First-principles data

formula; symmetry; theory; volume [Å³ per atom]; experimental value
Hg2BeTe3; Cc; r2SCAN meta-GGA; 30; -
trigonal Al₂Nb₆O₁₁; No. 164; HSE06 hybrid DFT; 12; -
beta-CuAlO₂; -; r2SCAN meta-GGA; 11; CuAlO2 (R-3m): volume = 10.04 Å³/atom (diffraction)
rhombohedral TlBaTiNbO₆; No. 160; r2SCAN meta-GGA; 13; -
triclinic SbNOF₆; No. 1; r2SCAN+rVV10; 13; -
FeInGa2; P21/c; r2SCAN+rVV10; 17; -
cubic Tl₂O; No. 227; r2SCAN meta-GGA; 23; Tl2O (R-3m): volume = 22.51 Å³/atom (diffraction)
monoclinic Ac₂ThSc₃Bi₄Sb₂; No. 12; r2SCAN meta-GGA; 32; -
orthorhombic IrAl₄; No. 65; r2SCAN meta-GGA; 16; -
rhombohedral Y₂IrAlH₁₂; No. 160; r2SCANh; 10; -
trigonal HgAs₂; No. 164; r2SCAN meta-GGA; 28; -
tetragonal SrCa₂LaIr; No. 123; r2SCAN meta-GGA; 37; -